DFT results

- tetragonal In2GaN3 (I-4m2, No. 119): GGA-PBEsol bulk modulus B_0 149 GPa
- tetragonal Pt2LiIn (P4/mmm, No. 123), at the lattice parameters of Pt2CuIn: GGA-PBEsol basal-plane ρλ 10.96 10⁻¹⁶ Ω m², ρλ product along [001] 8.454 10⁻¹⁶ Ω m²
- Rb2ScAgBr6 (I4/mmm): PET-OMat-S+D3(BJ) (machine-learned potential) cell volume per atom 32.2 Å3/atom
- orthorhombic perovskite BTO, -1.6% biaxial strain parallel to (001): GGA-PBEsol lattice parameter a 3.898 Å, unit-cell parameter b 5.593 Å, cell parameter along the c axis 5.758 Å, D_calc 6.170 g/cm³, mean NN distance 2.064 Å, minimum first-shell coordination distance d_min of Ti 1.867 Å [measured: BaTiO3 (Amm2): a = 3.983, b = 5.675, c = 5.695 Å (diffraction, on the paper's own axes); unstrained BaTiO3 (tetragonal, P4mm): density 6.08 g/cm³ (293 K)]
- trigonal InGaPAs (P3m1, No. 156), -0.5% biaxial strain parallel to (11-20): GGA-PBEsol calculated bandgap 0.28 eV
- Li5F3Cl2 (R-3m): r²SCAN hole effective mass (harmonic mean over directions) 0.876 m0
- trigonal CaMg2Sb2 (P-3m1, No. 164): GGA-PBEsol average electron effective mass 0.30 m0
- monoclinic Y6TaNbO14 (C2/m, No. 12): SevenNet-l3i5+D3(BJ) (machine-learned potential) (remark: without LO-TO splitting) highest phonon wavenumber at q = 0 (without LO–TO splitting) 838 1/cm
- rock-salt CsF (Fm-3m), at 2 GPa: r²SCAN hole effective mass (harmonic mean over directions) 1.731 m0
- Zr3TiNb2N6 (Pm): GGA-PBE enthalpy of formation -1.50 eV atom⁻¹
- monoclinic Cu2NiSn (Pm, No. 6), sheared by +1.5% between the [001] and [010] axes: LDA mean NN distance 2.545 Å, minimum first-shell coordination distance d_min of Ni 2.522 Å, maximum first-shell Ni–neighbour separation r_max 2.802 Å
- triclinic Ca2ZrVO6 (P-1, No. 2): PBE+U lattice parameter a 5.536 Å, unit-cell parameter b 5.572 Å, cell parameter along the c axis 9.668 Å